Computed values

Within B3PW91, alpha-Y₂Si₂O₇ is found to have a calculated direct gap E_g,dir of 6.988 eV. Within M06-SX, C₁₆H₁₀HgN₄O₂ (P-1) (2 GPa) is found to have a calculated direct gap E_g,dir of 2.747 eV. Sc₃O₄At (P4/mmm) was studied in GGA-PBEsol, where its calculated direct gap E_g,dir equals 1.451 eV. Within HSE12, CaSrS₂O₈ (R-3) (uniaxially strained by +1.6% along [0001], zero transverse strain) is found to have a calculated direct gap E_g,dir of 8.502 eV. Within r2SCAN+SOC, TeBr (P-1) (at the lattice parameters of TeI) is found to have a calculated direct gap E_g,dir of 1.102 eV. Within SG4, sphalerite ZnTe (+1.12% shear, axes [110] and [001]) is found to have a calculated direct gap E_g,dir of 1.260 eV. Experimentally, unstrained ZnTe (cubic, F-43m) has a band gap of 2.26 eV (300 K). HgMg₄S₂Te₃ (Cm) was studied in SCAN0, where its calculated direct gap E_g,dir equals 2.948 eV. Within HSE06 hybrid DFT, TlAgRb₂F₆ (C2/m) (uniaxial strain ∥ [100]: +1%) is found to have a calculated direct gap E_g,dir of 2.671 eV, a strain energy E_s of 0.106 meV/atom and a σ (uniaxial, tension positive) of 0.290 GPa. Ti2SnPtS8 (P3m1) (-1.6% biaxial strain in the (0001) plane) was studied in MN15, where its calculated direct gap E_g,dir equals 2.784 eV. Within HSE12s, a nanosheet of Mo₂S₂SeTe (ε_biax = +1.6% in plane) is found to have a calculated direct gap E_g,dir of 1.600 eV. Within HSE12s, wurtzite BeO (uniaxial strain ∥ [1-100]: -1.2%) is found to have a calculated direct gap E_g,dir of 10.12 eV. As measured, unstrained BeO (wurtzite, P63mc) has a band gap of 10.6 eV. GeBr₃ (R-3) (at the lattice parameters of GeI₃) was studied in evGW0@r2SCAN, where its calculated direct gap E_g,dir equals 6.080 eV. Within GW (G0W0 from PBE), CaSe₂ (C2/c) is found to have a calculated direct gap E_g,dir of 1.551 eV. Within GW (G0W0 from HSE06), fluorite-type SiO₂ is found to have a calculated direct gap E_g,dir of 4.000 eV. Measurements on SiO2 (P42/mnm) find an optical gap of 8.75 eV (single crystal, 290 K, optical absorption threshold). pyrite-type GeN₂ (under biaxial strain of +1% in the (001) plane) was studied in HSEsol, where its calculated direct gap E_g,dir equals 4.126 eV. Within GW (G0W0 from HSE06), ordered SnS₀.₅Se₁.₅ (Cm) is found to have a calculated direct gap E_g,dir of 3.214 eV. Within TASK, C20H20S2 (P-1) (at 0.5 GPa) is found to have a calculated direct gap E_g,dir of 3.231 eV. In7Te10 (R32) (at 6 GPa) was studied in GW (G0W0 from r2SCAN), where its calculated direct gap E_g,dir equals 1.681 eV. In₂AgF₇ (R-3m) was studied in vdW-DF-cx, where its calculated direct gap E_g,dir equals 0.293 eV. Within HSE06 hybrid DFT, GaAl6NAs6 (Cm) (+1.2% uniaxial strain along [100]) is found to have a calculated direct gap E_g,dir of 1.040 eV. Li₂CsCl₃ (P-4m2) was studied in HSE06 hybrid DFT, where its calculated direct gap E_g,dir equals 6.841 eV, its isotropic shear modulus μ (Hill approximation) equals 10.64 GPa, its Hill-averaged Young's modulus equals 27.38 GPa, its C11 equals 38.80 GPa, its C12 equals 9.37 GPa and its C13 equals 17.31 GPa. Within TASK, CoHfLiGe (F-43m) is found to have a calculated direct gap E_g,dir of 2.350 eV. C4H21NO6 (P21/m) (at 1 GPa) was studied in DD-r2SCANH, where its calculated direct gap E_g,dir equals 8.929 eV. MgHg3S4 (R3m) was studied in r2SCAN+D4, where its calculated direct gap E_g,dir equals 0.349 eV. Within r2SCAN meta-GGA, BiPbRb (P6₃mc) (under biaxial strain of +3% in the (11-20) plane) is found to have a calculated direct gap E_g,dir of 0.447 eV. Within evGW0@r2SCAN, Bi₆O₈Se (R-3) (at the lattice parameters of Bi₆O₈S) is found to have a calculated direct gap E_g,dir of 2.951 eV and a median photon energy of the optical transitions of 5.887 eV. Within GW (G0W0 from r2SCAN), HgLi₂GeS₂Se₂ (Fmm2) is found to have a calculated direct gap E_g,dir of 2.538 eV. Within DSH, C₁₀H₈N₂S₂ (P2₁/c) (6 GPa) is found to have a calculated direct gap E_g,dir of 4.086 eV. CuY₃Se₆ (P-1) (uniaxially strained by +3% along [001], zero transverse strain) was studied in HISS (remark: doubtful), where its calculated direct gap E_g,dir equals 0.642 eV. Be₃CdS₃Se (Pmm2) was studied in GGA-PBEsol, where its calculated direct gap E_g,dir equals 2.552 eV. Within GGA-PBEsol, B-Ta2O5 (C2/c) (+1.5% uniaxial strain along [100]) is found to have a calculated direct gap E_g,dir of 3.247 eV. As measured, unstrained Ta2O5 (Amm2) has a band gap of 4.0 eV (powder, diffuse reflectance). CaAt₂ (P-3m1) (under biaxial strain of +1% in the (0001) plane) was studied in HSE06+D3, where its calculated direct gap E_g,dir equals 3.826 eV, its directionally averaged hole effective mass (harmonic mean) equals 0.606 m₀, its strain energy E_s equals 0.766 meV/atom and its average in-plane stress (tensile positive) equals 0.292 GPa.